{"formula": "A15 AuTa3", "xc": "PBEsol", "average volume per atom [Å³ per atom]": 17.4, "measured": "volume 17.78 Å³/atom (diffraction)"}
{"formula": "dhcp Pd", "xc": "AM05", "average volume per atom [Å³ per atom]": 14.5, "measured": "Pd (Fm-3m): volume 14.75 Å³/atom (diffraction)"}
{"formula": "Cd2SSe", "sg": "P3m1", "case": "-0.75% uniaxial strain along [0001]", "xc": "PBEsol", "average volume per atom [Å³ per atom]": 26.2}
{"formula": "GaInSb2", "sg": "P3m1", "case": "-1% equibiaxial strain in (0001)", "xc": "rSCAN", "average volume per atom [Å³ per atom]": 31.7}
{"formula": "Pt2Ge3", "sg": "Pnma", "case": "+2.4% uniaxial strain along [001]", "xc": "PBEsol", "average volume per atom [Å³ per atom]": 17.4}
{"formula": "GeSi2N4", "sg": "P21/m", "case": "under an applied pressure of 10 GPa", "xc": "PBEsol", "average volume per atom [Å³ per atom]": 10.6}
{"formula": "SnPbO2", "sg": "P4mm", "xc": "LDA", "average volume per atom [Å³ per atom]": 17.4}
{"formula": "Ge2InSbTe5", "sg": "P-3m1", "case": "+1.6% biaxial strain in the (0001) plane", "xc": "rev-vdW-DF2", "average volume per atom [Å³ per atom]": 30.3}